When LiNbO3-type manganese metastannate is calculated with rigid-ion Morse (force field), the volume is 12 Å³ per atom. Experimentally, MnSnO3 (R-3) has a volume of 12.02 Å³/atom (diffraction).
We ran r²SCAN on CuAlTi2O6 in R3 (-1% uniaxial strain along [1-100]) and found that its volume is 10 Å³ per atom.
When DyEuNi2Pb in P42/mnm is calculated with PBE+U, the volume is 22 Å³ per atom.
When MgHgSeTe in P3m1 is calculated with PBE, the volume is 32 Å³ per atom.
We ran PBEsol on CaGa5 in F-43m and found that its volume is 20 Å³ per atom.
We ran PBE on α-molybdenum digermanide and found that its volume is 16 Å³ per atom. In the lab, MoGe2 (Pnma) shows a volume of 15.65 Å³/atom (diffraction).
When CdHF in F-43m is calculated with PBEsol, the volume is 12 Å³ per atom.
We ran PET-MAD-S 1.6 (machine-learned potential) on R8 silicon and found that its volume is 18 Å³ per atom. Measurements on Si (Fd-3m) find a volume of 20.02 Å³/atom (298 K, diffraction).
We ran r²SCAN+rVV10 on cubic hafnia and found that its volume is 11 Å³ per atom. In the lab, it shows a volume of 11.15 Å³/atom (diffraction).
We ran EAM (force field) on Mg2Cu in P6222 (+1% uniaxial strain along [1-100]) (remark: doubtful: it relaxed to a cell whose proportions differ from the given one's by over 8%) and found that its volume is 20 Å³ per atom. When unstrained Mg2Cu (Fddd) is measured, the volume is 18.22 Å³/atom (diffraction).
When TlGa3AlSb5 in R3m is calculated with PBEsol, the volume is 30 Å³ per atom.
When Ag3AuCu2Sn2 in Amm2 (at 10 GPa) is calculated with PBEsol, the volume is 16 Å³ per atom.
We ran EAM (force field) on hcp Cu in P63/mmc and found that its volume is 12 Å³ per atom. In the lab, Cu (Fm-3m) shows a volume of 11.81 Å³/atom (diffraction).
When GeSn7 in P-43m is calculated with optB88-vdW, the volume is 35 Å³ per atom.
When NaGa4 in I4/mmm (+1% uniaxial strain along [001]) is calculated with LDA, the volume is 19 Å³ per atom. Experiment gives unstrained NaGa4 (I4/mmm) a volume of 20.17 Å³/atom (diffraction).
We ran SevenNet-l3i5 (machine-learned potential) on IrCo2 in P-3m1 and found that its volume is 12 Å³ per atom.